According to PBEsol, Cd2HgSSe2 (space group P3m1) has an arithmetic mean of the Voigt and Reuss shear moduli of 15.50 GPa, an isotropic Young's modulus in the Voigt–Reuss–Hill (VRH) scheme of 42.46 GPa, an elastic stiffness constant C11 of 80.24 GPa, an elastic stiffness constant C12 of 43.61 GPa, an elastic stiffness constant C13 of 39.11 GPa and an elastic stiffness constant C33 of 85.73 GPa.

At the r2SCAN level, orthorhombic ordered LaAl1.5Ga0.5 (space group #25) (in the unit cell of La2Al3Si) shows a mean nearest-neighbor separation of 2.776 Å and a Ga-site bond length averaged over the 3 nearest neighbours of 2.494 Å.

According to M06-SX, BaMgIn3 (space group I-4m2) (+1% biaxial strain in the (001) plane) has a cell volume per atom of 29.5 Å³ per atom.

At the r2SCAN level, tetragonal K2AgSbO4 (space group #82) ((001) plane strained biaxially by +1%) shows a calculated direct band gap of 1.278 eV.

At the HISS level, monoclinic TaNb2N3 (space group #8) shows a DOS within ~0.2 eV of E_F of 0.023 states/eV per atom.

At the PBEsol level, Ba2SrMg2Bi4 (space group C2/m) shows a K_0 of 30 GPa.

At the PBEsol level, hexagonal LaIr3Zn2 (space group #191) shows a lowest q = 0 optical phonon frequency ν_opt (minus sign if imaginary) of 22.25 cm-1.

According to r2SCAN, tetragonal ScRhPtIn (space group #119) has a cell volume per atom of 16.8 Å³ per atom.

At the Stillinger-Weber (force field) level, CdHgSeTe (space group P3m1) shows an elastic stiffness constant C44 of 17.81 GPa, a Poisson's ratio (Voigt–Reuss–Hill average) of 0.315, a longitudinal acoustic velocity (polycrystalline average) of 3.234 km/s, an isotropic aggregate V_S of 1.680 km/s and a Debye temperature from elastic constants of 178.5 K.

According to r2SCAN, tetragonal PdIn2 (space group #140) has an a-axis lattice constant of 6.568 Å, a lattice constant c of 5.702 Å, a mass density of 9.074 g/cm³ and a mean nearest-neighbor separation of 2.832 Å.

At the PBEsol level, rhombohedral CsNbI6 (space group #166) shows an elastic stiffness constant C44 of -3.46 GPa.

At the HISS+SOC level, orthorhombic Ta2WCO2 (space group #38) shows a DOS within ~0.2 eV of E_F of 0.395 states/eV per atom.

At the PBEsol level, monoclinic HgIn2PbBr4 (space group #12) shows a K_0 of 20 GPa.

According to r2SCAN, trigonal ordered In0.5Ga0.5Sb0.75As0.25 (space group #156) has a cell volume per atom of 30.5 Å³ per atom.

According to HSE06, Ba2AlNbO6 (space group P4/mmm) has a calculated direct band gap of 2.173 eV.

According to PBEsol, tetragonal CoPt5 (space group #123) (remark: without LO-TO splitting) has an ω_max(Γ) of 249 cm-1.

According to r2SCAN, orthorhombic TaTi2Mo9 (space group #71) has a DOS within ~0.4 eV of E_F of 0.601 states/eV per atom, a highest zone-center phonon frequency of the computed cell of 293.6 cm-1 and an enthalpy of mixing ΔH_mix from the Immm end members TiMo3 and TaMo3 of -1.062 meV atom⁻¹.

At the PBEsol level, orthorhombic VWIrCu (space group #47) shows a Poisson's ratio (Voigt–Reuss–Hill average) of 0.316, a longitudinal acoustic velocity (polycrystalline average) of 5.322 km/s, an isotropic aggregate V_S of 2.760 km/s and a Debye temperature from elastic constants of 387.1 K.

According to PBEsol, MgO ([001] axis strained by +2%, remaining dimensions unchanged) has a calculated direct band gap of 4.417 eV. In experiments on unstrained MgO (rock salt, Fm-3m), the band gap is 7.83 eV.

According to SevenNet-l3i5 (machine-learned potential), monoclinic ordered Ca2Ta0.5Nb0.5N3 (space group #5) has a lowest q = 0 optical phonon frequency ν_opt (minus sign if imaginary) of -114.5 cm-1.

At the PBEsol level, SnZrI4Cl2 (space group P-1) shows a formation energy from the elements of -1.14 eV atom⁻¹.

According to N12, tetragonal ordered Cd0.5Zn0.5S0.5Se0.5 (space group #115) has a lowest q = 0 optical phonon frequency ν_opt (minus sign if imaginary) of 26.99 cm-1.

At the HSE12 level, Ba2FeWO6 (space group Fm-3m) shows a calculated band gap E_g of 0.00 eV.

At the PET-OMat-S (machine-learned potential) level, trigonal Rh2CuAl3 (space group #164) shows a formation energy from the elements of -0.76 eV atom⁻¹.

According to rSCAN, monoclinic Mg3Te2S (space group #9) has a calculated direct band gap of 2.860 eV.

According to r2SCAN, tetragonal CaAgYZn (space group #99) has a phonon-limited in-plane resistivity ρ_ab at room temperature of 29.30 micro-ohm cm, a ρ_c (phonon-limited, 300 K) of 37.64 micro-ohm cm, an EPC constant λ of 0.386 and a mean free path l_e of conduction electrons at room temperature of 5.497 nm.

According to HSE06, monoclinic SrLaO4 (space group #8) ((100) plane strained biaxially by +2.25%) has a calculated band gap E_g of 0.00 eV.

According to vdW-DF3-opt2, cubic V3Zn (space group #223) has a Poisson's ratio (Voigt–Reuss–Hill average) of 0.398, a longitudinal acoustic velocity (polycrystalline average) of 5.763 km/s, an isotropic aggregate V_S of 2.376 km/s and a Debye temperature from elastic constants of 339.3 K.

According to PBEsol, rhombohedral ordered Mg0.5Hg0.5S (space group #166) ((0001) plane strained biaxially by +0.5%) has an energy relative to the unstrained structure of 0.256 meV atom⁻¹ and an average in-plane normal stress (+ tensile, − compressive) of 0.341 GPa.

According to r2SCAN, hexagonal YMgGa (space group #186) (under 4 GPa pressure) has an a-axis lattice constant of 4.573 Å, a lattice constant c of 7.038 Å, a mass density of 4.766 g/cm³, a mean nearest-neighbor separation of 2.797 Å and a Mg-site bond length averaged over the 3 nearest neighbours of 2.654 Å.

At the SOGGA level, Hf2ZnN (space group P63/mmc) shows a DOS within ~0.2 eV of E_F of 0.385 states/eV per atom.

At the PET-OMat-S (machine-learned potential) level, HgCd3SeTe3 (space group P3m1) shows a lowest q = 0 optical phonon frequency ν_opt (minus sign if imaginary) of 21.42 cm-1.